First-principles data

When GeS [P63mc] is calculated with PET-MAD-S 1.6 (machine-learned potential), the E_form is 0.0 eV atom⁻¹. Measurements on GeS (Pnma) find a formation enthalpy of -69 kJ/mol, or -0.358 eV/atom (298 K).

We ran DFT-PBEsol on Ag2PtH4 [I4/mmm] and found that its E_form is 0.1 eV atom⁻¹.

When trigonal Sn3SSe5 [P3m1] is calculated with SevenNet-0 (machine-learned potential) (remark: doubtful: it includes the strain energy of another functional's geometry), the E_form is -0.4 eV atom⁻¹.

We ran DFT-PBE on trigonal PbGeSi6 [P3m1] and found that its E_form is 0.2 eV atom⁻¹.

We ran DFT (r2SCAN) on HfSnO4 [P-4m2] (remark: doubtful: it includes the strain energy of another functional's geometry) and found that its E_form is -2.8 eV atom⁻¹.

We ran revPBE on rhombohedral PtAl [R-3m] (remark: doubtful: it includes the strain energy of another functional's geometry) and found that its E_form is -0.8 eV atom⁻¹. Measurements on PtAl (P213) find a formation enthalpy of -199.9 kJ/mol, or -1.036 eV/atom (quoted from the de Boer and Pretorius compilations).

We ran r2SCAN+D3(BJ) on monoclinic InGa3P2Sb2 [Pm] (remark: doubtful: it includes the strain energy of another functional's geometry) and found that its E_form is -0.2 eV atom⁻¹.

We ran DFT-PBE on cubic perovskite BaSnO3 and found that its E_form is -2.1 eV atom⁻¹.

When trigonal In2Ga4Sb3As3 [P3m1] is calculated with DFT-PBE, the E_form is -0.2 eV atom⁻¹.

We ran BLYP on monoclinic GeCPb6 [Cm] (remark: doubtful: it includes the strain energy of another functional's geometry) and found that its E_form is 0.4 eV atom⁻¹.

When hexagonal MoReTe4 [P-6m2] is calculated with SCAN (remark: doubtful: it includes the strain energy of another functional's geometry), the E_form is 0.0 eV atom⁻¹.

We ran SevenNet-l3i5 (machine-learned potential) on tetragonal Fe3Pt [P-4m2] (remark: doubtful) and found that its E_form is -0.2 eV atom⁻¹.

When alpha-ZrSi is calculated with DFT-PBE (remark: doubtful: it includes the strain energy of another functional's geometry), the E_form is -0.9 eV atom⁻¹. When ZrSi (Pnma) is measured, the formation enthalpy is -37 kcal/mol, or -0.802 eV/atom (FeB type, 298 K).

When rhombohedral Hf3Zr3AlGe [R-3] is calculated with DFT-PBEsol, the E_form is -0.3 eV atom⁻¹.

We ran SevenNet-0 (machine-learned potential) on monoclinic Cd2InAl3O8 [Cm] and found that its E_form is -2.1 eV atom⁻¹.

We ran PET-MAD-S 1.6 (machine-learned potential) on tetragonal GeBi2Se2Te2 [I-4m2] and found that its E_form is -0.1 eV atom⁻¹.

We ran RPBE on monoclinic Y3Sc2InN6 [Cm] (remark: doubtful: it includes the strain energy of another functional's geometry) and found that its E_form is -1.5 eV atom⁻¹.

When PbH4 [Cmcm] is calculated with DFT (LDA), the E_form is 0.0 eV atom⁻¹.

We ran DFT (LDA) on rhombohedral Al4NAsSb2 [R3m] and found that its E_form is -0.2 eV atom⁻¹.

When Ga8Se5S3 [P3m1] is calculated with PBE+D3(BJ), the E_form is -0.6 eV atom⁻¹.

When orthorhombic ZnGa2Se4 [Ama2] is calculated with PBE+D3(BJ), the E_form is -0.6 eV atom⁻¹.

We ran revPBE on hexagonal Zn2In2O5 [P6_3/mmc] (remark: doubtful: it includes the strain energy of another functional's geometry) and found that its E_form is -1.4 eV atom⁻¹.

When Hf3Co3Ge2Si [P-62m] is calculated with DFT-PBEsol, the E_form is -0.8 eV atom⁻¹.

When orthorhombic Co3Al [Immm] is calculated with BLYP, the E_form is -0.2 eV atom⁻¹.

We ran rSCAN on tetragonal ReMoO6 [P4mm] (remark: doubtful: it includes the strain energy of another functional's geometry) and found that its E_form is -1.9 eV atom⁻¹.

When trigonal Ge5Sn3 [P3m1] is calculated with DFT-PBE, the E_form is 0.0 eV atom⁻¹.

We ran SevenNet-0+D3(BJ) (machine-learned potential) on trigonal GeSi3O8 [P321] and found that its E_form is -2.5 eV atom⁻¹.

We ran DFT-PBE on SnGeSe4 [I-4] and found that its E_form is -0.3 eV atom⁻¹.

We ran DFT-PBEsol on monoclinic K4AgAlSn2 [C2/m] and found that its E_form is -0.1 eV atom⁻¹.

When trigonal InAl2P3 [P3m1] is calculated with DFT (LDA), the E_form is 0.0 eV atom⁻¹.

When rhombohedral Hf3VWC5 [R3m] is calculated with PET-OMat-S (machine-learned potential), the E_form is -0.7 eV atom⁻¹.

When TaPtSe2Te2 [P2/m] is calculated with r2SCAN+rVV10 (remark: doubtful: it includes the strain energy of another functional's geometry), the E_form is -0.4 eV atom⁻¹.